First-principles data

1. HfTiW4N2 [P4mm], 1 + 1 superlattice: HSEsol density of states within about 0.4 eV of the Fermi level 0.445 states/eV per atom
2. GePtSi [P4/nmm, No. 129], 1 + 1 superlattice: hybrid DFT (HSE06) (remark: doubtful: it includes the strain energy of another functional's geometry) energy of formation -0.44 eV per atom
3. BaH₂In₂Sn₂Sr [Pm, No. 6], 1 + 1 superlattice: SevenNet-l3i5 (machine-learned potential) energy of formation -0.44 eV per atom
4. AgC₂Rb [P4₂/mmc, No. 131]: DFT (r2SCAN) volume 26.9 Å³ per atom
5. Hf₂N₂TiZr [Pm, No. 6], 1 + 1 superlattice: DFT-LDA theoretical band gap 0.00 eV
6. SSeTa [R3m, No. 160], 4 + 4 superlattice: rev-vdW-DF2 volume 20.6 Å³ per atom
7. CsKRuI6 [R-3m], 2 + 2 superlattice: SevenNet-l3i5 (machine-learned potential) volume 43.0 Å³ per atom
8. gamma-CMo: optB88-vdW (remark: doubtful: it includes the strain energy of another functional's geometry) energy of formation -0.26 eV per atom [observed: formation enthalpy = -8.4 kJ/mol (simple hexagonal, 298 K)]
9. GaNb₃PtTa₃ [R3, No. 146], 1 + 1 superlattice: DFT (r2SCAN) density of states within about 0.4 eV of the Fermi level 1.082 states/eV per atom
10. hcp Ag [P63/mmc]: hybrid DFT (HSE06) density of states within about 0.4 eV of the Fermi level 0.241 states/eV per atom, shear modulus (Hill average) 27.45 GPa, Young's modulus (Hill average) 74.61 GPa, elastic constant C11 133.0 GPa, elastic constant C12 79.62 GPa, elastic constant C13 56.34 GPa [observed: Ag (fcc, Fm-3m): shear modulus = 30.3 GPa, Young's modulus = 82.7 GPa]
11. Co₄Ir₂MoNb [C2, No. 5], 2 + 2 superlattice: DFT (PBEsol) density of states within about 0.4 eV of the Fermi level 0.842 states/eV per atom, spin polarisation near the Fermi level -0.57 %, largest spin moment on one atom 0.373 μB
12. O₂Sn [P4₂/nmc, No. 137]: RS-DDH theoretical band gap 2.87 eV [observed: O2Sn (rutile, P42/mnm): band gap = 3.8 eV (powder, UV-vis-NIR diffuse reflectance)]
13. MgPbSeTe [P6₃mc, No. 186]: DFT (r2SCAN) energy of formation -0.84 eV per atom
14. PbPdPtYb [P4/mmm, No. 123], 2 + 2 superlattice: DFT (r2SCAN) reflectance at 589 nm 67.96 %, refractive index at 589 nm 1.946, extinction coefficient at 589 nm 3.952, refractive index at 193 nm 1.234, extinction coefficient at 193 nm 1.765
15. Bi₂Pb₂S₅, atomically thin sheet, two layers, turned 180°, S over S: rev-vdW-DF2 binding energy of the two layers 0.150 J/m²
16. Co₁₀CuPd [P6̄m2, No. 187], 1 + 1 superlattice: EAM (force field) bulk modulus 174 GPa
17. Al₂GaInMn₄ [P4/mmm, No. 123], 2 + 2 superlattice: rVV10 density of states within about 0.4 eV of the Fermi level 0.593 states/eV per atom, spin polarisation near the Fermi level -36.39 %, largest spin moment on one atom 2.642 μB, magnetocrystalline anisotropy (positive for an easy axis) 0.197 meV/atom, magnetocrystalline anisotropy per volume (positive for an easy axis) 2.211 MJ/m³, orbital moment of the most magnetic element 0.025 μB
18. Ge₂Mn₂Mo₂TaV [P4̄m2, No. 115], 1 + 1 superlattice: PET-OMat-S (machine-learned potential) energy of formation -0.06 eV per atom
19. BaCa2Zn2CdIn [R-3m], 2 + 2 superlattice: hybrid DFT (HSE06) density of states within about 0.4 eV of the Fermi level 0.516 states/eV per atom
20. CoSi [Pnma, No. 62]: SCAN (remark: doubtful: it includes the strain energy of another functional's geometry) energy of formation -0.46 eV per atom [observed: CoSi (P213): formation enthalpy = -100.8 kJ/mol (298 K)]
21. C15 Cr₂Nb [Fd3̄m, No. 227]: RPA@r²SCAN energy of formation -0.06 eV per atom [observed: formation enthalpy = -5 kcal/mol, or -0.072 eV/atom (298 K)]
22. Co₂NbPt₂Ru₂Ta [Pmmm, No. 47], 1 + 1 superlattice: DFT (PBEsol) energy of formation -0.42 eV per atom
23. Co₃Nb₂Ru [R3̄m, No. 166]: PET-OMat-S (machine-learned potential) shear modulus (Hill average) 97.96 GPa, Young's modulus (Hill average) 256.4 GPa, elastic constant C11 353.0 GPa, elastic constant C12 147.7 GPa, elastic constant C13 160.4 GPa, elastic constant C33 367.6 GPa
24. CeO₄Sn [R3̄m, No. 166], 1 + 1 superlattice: DFT (PBEsol) bulk modulus 193 GPa